RPBE predicts that HfLaNO2 (Pmma, orthorhombic) (constrained to the LaTiNO2 lattice) has a mean electron effective mass of 0.50 m_e.
As measured, unstrained TaCo3 (Pm-3m) has a volume of 12.36 Å³/atom (diffraction). BLYP predicts that L12 TaCo3 (Pm-3m) (-0.75% biaxial strain in the (110) plane) has a volume of 12.4 Å³/atom.